* Al1 La2 O6 Sc1 (#187): r²SCAN (remark: without LO-TO splitting) top zone-centre optical mode 701 cm-1
* Rh3 Ti1 Zr2 (#123): GGA-PBEsol (remark: without LO-TO splitting) top zone-centre optical mode 252 cm-1
* HfTiSe4 (P2/m), at 1 GPa: rVV10 (remark: without LO-TO splitting) top zone-centre optical mode 257 cm-1
* 2H-silver aluminum oxide: r²SCAN (remark: without LO-TO splitting) top zone-centre optical mode 807 cm-1; vs expt.: AgAlO2 (3-layer polytype, R-3m): highest zone-centre phonon 711 cm⁻¹ (powder, Raman)
* LiI (lithium iodide) (#164), +1% axial strain along [1-100] at fixed cross-section: rVV10 (remark: without LO-TO splitting) top zone-centre optical mode 285 cm-1; vs expt.: LiI (Fm-3m): highest zone-centre phonon 144 cm⁻¹ (film, far-infrared transmission)
* A15 wolfram, under biaxial strain of +1.5% in the (001) plane, other dimensions fixed: spline MEAM (force field) (remark: without LO-TO splitting) top zone-centre optical mode 233 cm-1
* Cs1 Rb1 S1 (#216): r²SCAN (remark: without LO-TO splitting) top zone-centre optical mode 139 cm-1
* Cu1 Ga1 Mg4 (#97), under biaxial strain of -3% in the (100) plane: GGA-PBEsol (remark: without LO-TO splitting) top zone-centre optical mode 277 cm-1